Calculated properties

When MoRu2Sb [I4/mmm] (without spin polarization) is calculated with DFT-r2SCAN, the mean atomic volume is 15.5 A^3/atom. We ran DFT-r2SCAN on NaSi2BO6 [C2] and found that its mean atomic volume is 11.9 A^3/atom. When AuHgI3 [Cc] is calculated with r²SCAN+rVV10, the mean atomic volume is 36.9 A^3/atom. When FeBe5 [F-43m] is calculated with DFT-r2SCAN, the mean atomic volume is 8.4 A^3/atom. We ran r²SCAN+D3 on MgO6V3 [P-1] and found that its mean atomic volume is 9.8 A^3/atom. When Rh4Sn4Ti3 [R-3m] is calculated with DFT-r2SCAN, the mean atomic volume is 18.8 A^3/atom. We ran r²SCAN+rVV10 on Ca3Fe2O5Br2 [Cmmm] and found that its mean atomic volume is 16.3 A^3/atom. When CrF6Zr [P-1] is calculated with r²SCAN+U, the mean atomic volume is 15.9 A^3/atom. When LaCeSb [I4/mmm] is calculated with DFT-PBE, the mean atomic volume is 30.9 A^3/atom. We ran DFT-PBE on B2 terbium monotelluride and found that its mean atomic volume is 27.3 A^3/atom. Experimentally, TbTe (Fm-3m) has a volume of 28.40 Å³/atom (diffraction). We ran DFT-r2SCAN on AgBiSe2 [Fd-3m] and found that its mean atomic volume is 24.9 A^3/atom. Measurements on AgBiSe2 (R-3m) find a volume of 24.77 Å³/atom (diffraction). When Cr3O2F4 [P42/mnm] is calculated with DFT-PBE, the mean atomic volume is 11.3 A^3/atom. We ran DFT-PBE on HfMn4Rh6Ti [C2/m] and found that its mean atomic volume is 14.8 A^3/atom. When Li3MnIrO5 [C2/m] is calculated with DFT-r2SCAN, the mean atomic volume is 8.9 A^3/atom. When BaLa2Ni2O7 [I4/mmm] is calculated with r²SCAN+rVV10, the mean atomic volume is 12.6 A^3/atom. When Ca3P4Si2 [P21/c] is calculated with DFT-r2SCAN, the mean atomic volume is 21.9 A^3/atom.